Formula & Symmetry & Case & Functional & Remark & Result & experiment \\
\hline
Ni$_{2}$MnIn & Fm$\bar{3}$m, #225 & - & DFT-LDA & - & Ni spin moment 0.33 Bohr magnetons; Mn spin moment 3.23 Bohr magnetons & ordered moment = 0.2 μB (for Ni, 50 K, neutron powder diffraction), ordered moment = 3.7 μB (for Mn, 15 K, XMCD) \\
Ba3InS4Cl & I4/mcm & - & B3LYP & - & unit cell dimension a 8.572 Å; length of lattice vector c 14.671 Å & a = 8.361, c = 14.381 Å (296 K, diffraction) \\
hcp Mg & P63/mmc & - & MS2 & - & shear modulus (isotropic average) 23.6 GPa; aggregate Young's modulus 59.1 GPa; ν$_{iso}$ 0.250; elastic modulus C$_{11}$ 76.4 GPa; elastic modulus C$_{12}$ 27.0 GPa; elastic modulus C$_{13}$ 21.9 GPa & shear modulus = 16.5 GPa (cast), Young's modulus = 44.7 GPa (hexagonal, 298 K), Poisson's ratio = 0.3 (acoustic wave velocities), C11 = 59.2 GPa (hexagonal, single crystal, 298 K, adiabatic), C12 = 25.61 GPa (single crystal, 298 K), C13 = 21.55 GPa (hcp, 240 K) \\
nine-layer rhombohedral BaRuO$_{3}$ & - & - & vdW-DF-cx & the same as without the splitting, since it is a metal in vdW-DF-cx & maximum phonon frequency at Γ with the non-analytical term correction 670 1/cm & - \\
B2 HfCo & - & - & B3LYP & - & E$_{f}$ -0.5 eV per atom & formation enthalpy = -85.7 kJ/mol (by direct synthesis calorimetry) \\
BSb & F-43m & - & PBE0 & - & volume 18 Å3/atom & - \\
griceite (LiF) & - & - & GGA-PBE & - & longitudinal sound speed c$_{l}$ 7.09 km/s; transverse speed of sound 4.25 km/s; T$_{D}$ 681 K & longitudinal speed of sound = 7.2 km/s (298 K), transverse speed of sound = 4.285 km/s (rock salt, 297 K, adiabatic, Hill average from single-crystal constants, resonance), Debye temperature = 730 K \\
3C-SiC & - & - & GGA-PBEsol & - & static ε$_{r}$ 10 & static permittivity = 9.7 (3C, 298 K) \\
PbVO$_{2}$(SeO$_{3}$)F & Pbca, #61 & - & vdW-DF2 & - & E$_{f}$ -1.9 eV per atom & - \\
Bi$_{2}$MnTe$_{4}$ & R$\bar{3}$m, #166 & - & SCAN, Reuss's bound, as under hydrostatic pressure & - & B$_{0}$ 22 GPa & - \\
alpha-SrTa$_{2}$O$_{6}$ & - & on the r2SCAN structure & LC-ωPBE & - & theoretical smallest direct band-gap energy E$_{g}$,dir 10.36 eV & band gap = 4.4 eV (orthorhombic) \\
chalcopyrite CdGeP2 & I-42d & - & r2SCAN+rVV10 & - & static ε$_{r}$ 13 & static permittivity = 12.02 (chalcopyrite) \\
Ti$_{5}$Ge$_{3}$ & P6$_{3}$/mcm, #193 & - & AM05 & - & net spin moment 0.0 Bohr magnetons per atom & - \\
CrSb$_{2}$ & Pnnm, #58 & - & DFT-LDA & - & unit cell dimension a 5.900 Å; lattice parameter b 6.712 Å; length of lattice vector c 3.208 Å & a = 6.028, b = 6.874, c = 3.272 Å (powder, on the paper's own axes) \\
wurtzite ZnO & - & - & MS2 & - & E$_{f}$ -1.4 eV per atom & formation enthalpy = -348.11 kJ/mol (298 K) \\
AgGaTe$_{2}$ & I$\bar{4}$2d, #122 & - & PET-OMat, harmonic, on a structure that the potential relaxed and DFT didn't & without LO-TO splitting & highest-frequency Γ mode without LO–TO splitting 190 1/cm & - \\